DFT results

With r²SCAN0, we obtain for SnAg2MgTe4 (space group I-42m, tetragonal) a calculated E_g (direct) of 1.616 eV. Calculations on antiperovskite Mg3NAs (space group Pm-3m) (at 10 GPa) with r2SCAN yield a calculated E_g (direct) of 2.019 eV. Calculations on CdAgCsO2 (space group C2/m, monoclinic) with HISS+SOC yield a calculated E_g (direct) of 1.823 eV. Calculations on AlGaInP3 (space group Cmc21, orthorhombic) with HSE06 yield a calculated E_g (direct) of 2.098 eV. Calculations on ScCuGeS4 (space group I-4, tetragonal) with PBEsol yield a calculated E_g (direct) of 1.690 eV. With HSE06, we obtain for SnMgSe2 (space group R-3m, rhombohedral) (at 2 gigapascals) a calculated E_g (direct) of 0.546 eV. With PBEsol+D3(BJ), we obtain for CaAg2Se2 (space group P-3m1) (on the lattice of CaAg2Te2) a calculated E_g (direct) of 0.454 eV. Calculations on SnSrS2 (space group R-3m, rhombohedral) with vdW-DF2 yield a calculated E_g (direct) of 1.449 eV. Calculations on Ga2AgLiSe3Te (space group P1, triclinic) with HSE06 yield a calculated E_g (direct) of 2.182 eV. With LDA, we obtain for Mg2SSe (space group R-3m, rhombohedral) (-1% equibiaxial strain in (0001)) a calculated E_g (direct) of 2.635 eV. With BLYP+D3(BJ), we obtain for Zn2MgO3 (space group I4/mmm, tetragonal) (at 1.5 gigapascals) a calculated E_g (direct) of 2.829 eV. As measured, Zn2MgO3 (alloy, P63mc) has a band gap of 3.99 eV (film, optical transmission). With WC, we obtain for PbNaSeCl (space group R3m, rhombohedral) a calculated E_g (direct) of 1.957 eV. With mBJ, we obtain for SnCd2S3 (space group P-3m1, trigonal) (fixed Pb2SnS3 cell) a calculated E_g (direct) of 1.562 eV. With AM05, we obtain for Pb3SnSTeSe2 (space group Pmm2, orthorhombic) a calculated E_g (direct) of 0.353 eV. Calculations on HgMg2SSe2 (space group P3m1, trigonal) with HSE06 yield a calculated E_g (direct) of 1.565 eV and a hole effective mass (harmonic mean over directions) of 0.340 mₑ. With r2SCAN, we obtain for Zn3CdMgSe5 (space group R3m, rhombohedral) a calculated E_g (direct) of 1.638 eV.